DFT results

Compound & Space group & Case & Functional & Remark & Result & measured \\
\hline
Te2As2S & R-3m & - & LDA & - & computed min. direct gap 0.589 eV & - \\
Rb3K3OTe2 & Fmm2 & - & r²SCAN+D3(BJ)-ATM & without LO-TO splitting & top zone-centre optical mode 330 cm^-1 & - \\
TaHfS3Se & P3m1 & using the VHfS3Se cell parameters & HSE06 & - & computed energy band gap 0.00 eV & - \\
silver aluminum telluride & P-4m2 & - & HSE06 & - & computed min. direct gap 1.433 eV & AgAlTe2 (I-42d): band gap = 2.35 eV \\
TaNbCN & P63mc & - & LDA & - & average DOS within approximately ±0.2 eV of the Fermi level 0.302 states/eV per atom & - \\
PbSi4C5 & P3m1 & - & r2SCAN & - & theoretical density 5.367 g/cm3; mean nearest-neighbour distance 1.904 angstrom; length of lattice vector a 3.196 angstrom; unit-cell edge length c 13.27 angstrom; Pb-site bond length averaged over the 4 nearest neighbours 2.173 angstrom & - \\
MgCdS2 & R3m & under uniaxial strain of +0.5% in the [0001] direction & WC & - & E_strain 0.122 meV atom⁻¹; stress along the uniaxial loading direction (positive for tension) 0.324 GPa & - \\
TiMoSSe3 & P3m1 & under biaxial strain of +1.6% in the (0001) plane & LDA & - & average DOS within approximately ±0.2 eV of the Fermi level 0.377 states/eV per atom; E_strain 6.490 meV atom⁻¹; half-trace of the in-plane stress tensor (compression negative) 3.194 GPa & - \\
Mg3In & P63/mmc & - & r²SCAN-L & - & average DOS within approximately ±0.2 eV of the Fermi level 0.416 states/eV per atom & - \\
matlockite-type BaFCl & P4/nmm & - & HSE12s & without LO-TO splitting & top zone-centre optical mode 284 cm^-1 & - \\
Ti3Mo & P4/nmm & - & MACE-MPA-0 (machine-learned potential) & doubtful: the cell is unstable against strain in DFT & Voigt–Reuss–Hill shear modulus 24.54 GPa; VRH-averaged elastic modulus E 67.63 GPa; C11 143.2 GPa; C12 64.69 GPa; C13 73.92 GPa; C33 122.4 GPa & - \\
lithium calcium borate & P-1 & - & MACE-MPA-0+D3(BJ) (machine-learned potential) & - & compression modulus 83 GPa & - \\
Mg2Cd2Hg2TeS5 & C2 & - & PBEsol & - & compression modulus 55 GPa & - \\
AlGa3N3P & Cm & - & PBEsol & - & E_f -0.49 eV per atom & - \\
Zn2Al3InO8 & R-3m & - & PBEsol & - & E_f -2.37 eV per atom & - \\
CdZnTe2 & Pmm2 & - & LDA & - & V/N 30.3 A^3/atom & - \\